compound & symmetry & system & theory & remark & result & lab value \\
\hline
KCu2NbSe4 & Ama2 & at 1 GPa & PBE & - & longest distance from Cu to its first shell of neighbours 2.446 Å; change in volume -4.528 % & - \\
ordered Li0.5Na0.5O & P4/mmm & - & PBE & - & density of states within about 0.2 eV of the Fermi level 2.162 states/eV per atom; mean Fermi velocity 1.139 10⁵ m/s & - \\
NbZrTi2O8 & I-4m2 & - & SevenNet-0 (machine-learned potential) & - & volume 12 Å³ per atom & - \\
Ga2AlN3 & R3 & - & PBE & - & lowest optical phonon at the zone centre (negative if imaginary) 152.9 cm⁻¹; mean electronic relative permittivity 5.434; long-wavelength refractive index (mean over directions) 2.331; birefringence (extraordinary less ordinary index) 0.038 & - \\
PtHg2 & P4/mmm & -1.5% [110] uniaxial strain & PET-MAD-S 1.6 (machine-learned potential) & without LO-TO splitting & highest zone-center phonon 165 cm⁻¹ & - \\
Li3Bi & P63/mmc & - & PET-OMat-S (machine-learned potential) & - & volume 21 Å³ per atom & - \\
BaPbZr2O6 & Pmm2 & -1.2% uniaxial strain along [100] & PBE & - & lattice constant a 4.162 Å; lattice constant b 8.435 Å; lattice constant c 4.278 Å; density 6.887 g/cm³; mean distance to the nearest neighbour 2.191 Å; shortest distance from O to its first shell of neighbours 2.015 Å & - \\
nickel monosilicide & Pmmn & ε = +2.4% along [010], all other strain components zero & PBEsol & without LO-TO splitting & highest zone-center phonon 405 cm⁻¹ & NiSi (Pnma): highest zone-centre phonon = 398 cm⁻¹ (film, Raman scattering at room temperature) \\
MgZnO2 & Pmn21 & +2% uniaxial strain along [010] & PBE+D3(BJ) & doubtful & hole mass (harmonic mean over directions) 0.953 m_e & - \\
Co3NiSi4 & R3 & -1.5% [1-100] uniaxial strain & GFN1-xTB (tight binding) & - & volume 12 Å³ per atom & - \\
ordered Sn0.75Si0.25C & P-43m & +1% biaxial (001) strain at constant perpendicular cell length & PBEsol & - & mean distance to the nearest neighbour 2.032 Å; shortest distance from C to its first shell of neighbours 1.941 Å; longest distance from C to its first shell of neighbours 2.183 Å & - \\
HfZrSiGeTe8 & - & 2D slab, uniaxial strain of -1% parallel to the shortest primitive vector & PBE & - & transverse strain in the plane 0.100 % & - \\
SnSi5 & P31m & - & PBE & - & bulk modulus 76 GPa & - \\
ScHf2Nb & Pmm2 & - & PBE & - & formation energy 0.1 eV per atom & - \\
ordered W0.5Mo0.5O2 & Cm & 3 GPa & r2SCAN+rVV10 & doubtful & electron effective mass 0.64 electron masses & - \\
BaCa2Ti3O9 & Cmmm & 3 GPa & rigid-ion Morse (force field) & - & volume 12 Å³ per atom & - \\
cadmium telluride & - & - & PBE & - & Poisson's ratio (Hill average) 0.333; longitudinal speed of sound in a polycrystal 3.118 km/s; transverse speed of sound in a polycrystal 1.562 km/s; elastic Debye temperature 157.3 K & Poisson's ratio = 0.41 (zincblende), longitudinal speed of sound = 3.35 km/s (zincblende), transverse speed of sound = 1.7 km/s (zincblende, 300 K), Debye temperature = 158 K (sphalerite, best fit to thermal property data) \\
ordered Sn0.25Si0.25Ge0.5 & P3m1 & +1% (0001) biaxial strain & LDA & - & lattice constant a 4.105 Å; lattice constant c 6.725 Å; density 4.942 g/cm³; mean distance to the nearest neighbour 2.483 Å; shortest distance from Si to its first shell of neighbours 2.475 Å; longest distance from Si to its first shell of neighbours 2.584 Å & - \\
Hf2ZrNbO8 & Pmm2 & +1% [100] uniaxial strain & PET-OMAD-S (machine-learned potential) & - & volume 11 Å³ per atom & - \\
ordered Ge2.5Si0.5N4 & F-43m & ε = +4.5% along [111], all other strain components zero & PBEsol & - & mean distance to the nearest neighbour 1.911 Å; shortest distance from N to its first shell of neighbours 1.827 Å; longest distance from N to its first shell of neighbours 2.045 Å & - \\
rock-salt InN & Fm-3m & on the lattice of ScN & PBEsol & - & bulk modulus 305 GPa & unstrained InN (Fm-3m): bulk modulus = 170 GPa \\
lithium chloride & P63mc & - & PBE+D3 & - & mean electronic relative permittivity 2.447; long-wavelength refractive index (mean over directions) 1.564; birefringence (extraordinary less ordinary index) 0.010 & LiCl (Fm-3m): electronic permittivity = 2.78, refractive index = 1.662 (at 589 nm, 298 K) \\
TiPBr & P-6m2 & -1.5% biaxial strain in the (0001) plane & vdW-DF2 & - & volume 25 Å³ per atom & - \\
4H-Ge & P63/mmc & - & GFN1-xTB (tight binding) & without LO-TO splitting & highest zone-center phonon 228 cm⁻¹ & Ge (diamond cubic, Fd-3m): highest zone-centre phonon = 300.5 cm⁻¹ (300 K, micro-Raman spectroscopy) \\